Simulation summary

hexagonal LiAuTe (lithium gold telluride) [P6₃mc] by PET-MAD-S 1.6 (machine-learned potential) (remark: without LO-TO splitting) → highest Γ-point phonon frequency 219 cm⁻¹
cubic SiPt [Pm-3m] by rev-vdW-DF2 → electronic density of states near the Fermi level (within about 0.4 eV) 0.396 states/eV per atom
Cs4HFBr2 [P2/m] by r2SCAN meta-GGA → electron band mass 0.66 m_0
ω-Zr [P6/mmm] by HSE03 → calculated band-gap energy 0.00 eV; vs observed: band gap = 0 eV (ω, a metal, no gap)
trigonal CoNiW₂P₄ (cobalt nickel tungsten phosphide) [P-3m1] by r2SCAN meta-GGA → electron-phonon resistivity at 300 K 33.8 μΩ-cm
Cu2ZnGeS3Te [Cm] by SCAN (remark: doubtful: it includes the strain energy of another functional's geometry) → formation energy -0.43 eV per atom
Hg2SnGeAs3P [P1] by DFT (PBEsol) → formation energy 0.02 eV per atom
monoclinic In₂Ga₂AsP₂Sb [P2] by r2SCAN meta-GGA → atomic volume 25.7 A^3/atom
monoclinic intermetallic Sc₅Pd [C2/m] by PET-MAD-S 1.6 (machine-learned potential) → isotropic shear modulus μ (Hill approximation) 34.64 GPa, Hill Young's modulus E_H 86.85 GPa, Poisson's ratio ν_H in the Hill approximation 0.254, isotropic aggregate V_P 5.081 km s⁻¹, transverse wave speed c_T in a polycrystalline solid 2.920 km s⁻¹, Debye temperature (elastic) 341.7 K
tetragonal B₂GaAl₂N₅ [I-4m2] by r2SCAN meta-GGA → theoretical density 4.132 g cm⁻³, nearest-neighbor distance averaged over all atoms 1.741 Å, length of lattice vector a 2.864 Å, lattice constant c 21.10 Å, ⟨d⟩ from the B site to its 4 NNs 1.665 Å
SnSb2S2Te2 [R3m] by HSE06 hybrid DFT (remark: doubtful: it includes the strain energy of another functional's geometry) → formation energy -0.17 eV per atom
cubic intermetallic TiAg₂In [Fm-3m] by r²SCAN-L → atomic volume 18.2 A^3/atom
tetragonal Hg₃Zn₄S₇ (mercury zinc sulfide) [I-4m2] by r2SCAN meta-GGA → electron band mass 0.13 m_0
trigonal ordered Cd₀.₇₅Hg₀.₂₅Se [P3m1], cell parameters taken from Cd₃HgS₄ by RS-DDH → calculated minimum direct energy gap 1.242 eV
cubic intermetallic TiPtCuIn [F-43m] by DFT-LDA → atomic volume 15.1 A^3/atom
monoclinic YLuGa₂Te₆ (yttrium lutetium gallium telluride) [Cm] by r²SCAN+D3(BJ) → atomic volume 33.5 A^3/atom
monoclinic MgCu₂SnSSe₃ [Cm] by r2SCAN meta-GGA → electron band mass 0.09 m_0
tetragonal iridium(IV) oxide [P4₂/mnm] by DFT (PBEsol) → atomic volume 10.5 A^3/atom; vs observed: volume = 10.68 Å³/atom (diffraction)
tetragonal intermetallic Ta₄TiW₅ [P4/mmm] by LDA (VWN) → calculated band-gap energy 0.00 eV
Sn2Ge3S2Se3 [R3m] by PET-MAD-S 1.6 (machine-learned potential) → formation energy -0.26 eV per atom
tetragonal AgGa₂Ge (silver gallium germanide) [P4/mmm] by DFT (PBEsol) → formation energy 0.10 eV per atom
Cs2ScAlTe4 [C2] by GAM (remark: doubtful: it includes the strain energy of another functional's geometry) → formation energy -0.73 eV per atom
monoclinic PS₂ [C2] by HSE06+D3(BJ) → calculated minimum direct energy gap 3.116 eV
tetragonal intermetallic MgPd₂Ga [P4/mmm] by HISS (remark: doubtful: it relaxed to a cell whose proportions differ from the given one's by over 8%) → Debye temperature (elastic) 292.3 K
CoPt3 [Pm-3m], -1.5% biaxial strain in the (001) plane by r2SCAN meta-GGA → magnetic moment 0.77 μ_B/atom; vs observed: unstrained Co0.25Pt0.75 (Pm-3m): saturation moment per atom = 0.61 μB
orthorhombic La₂P (lanthanum phosphide) [Pnnm] by HSE06 hybrid DFT (remark: without LO-TO splitting) → highest Γ-point phonon frequency 271 cm⁻¹
CaMgSn2O6 [Imm2] by r2SCAN meta-GGA → direction-averaged optical dielectric constant 3.862, n_∞ (orientational average) 1.965
monoclinic NaAgF₂ (sodium silver fluoride) [P2₁/m], [100] axis strained uniaxially by -1% by r2SCAN meta-GGA → atomic volume 13.3 A^3/atom
orthorhombic intermetallic CuSn₄ [Ccce] by DFT (PBEsol) (remark: without LO-TO splitting) → highest Γ-point phonon frequency 159 cm⁻¹
TiRu2Sb [P4/mmm] by PET-MAD-S 1.6 (machine-learned potential) → isotropic shear modulus μ (Hill approximation) 74.71 GPa, Hill Young's modulus E_H 195.9 GPa, second-order elastic constant C11 249.9 GPa, second-order elastic constant C12 118.9 GPa, second-order elastic constant C13 137.7 GPa, second-order elastic constant C33 273.7 GPa
monoclinic BeInAlSe₂S₂ [C2] by MACE-MPA-0 (machine-learned potential) → isotropic shear modulus μ (Hill approximation) 24.21 GPa, Hill Young's modulus E_H 62.01 GPa, maximum zone-centre vibrational frequency of the computational cell 494.6 cm⁻¹, mixing enthalpy with respect to I-4 BeInAlSe₄ and I-4 BeInAlS₄ 12.12 meV atom⁻¹, Poisson's ratio ν_H in the Hill approximation 0.281, isotropic aggregate V_P 4.567 km s⁻¹
cubic intermetallic MgHfIrGa [F-43m] by HSE06 hybrid DFT → atomic volume 16.7 A^3/atom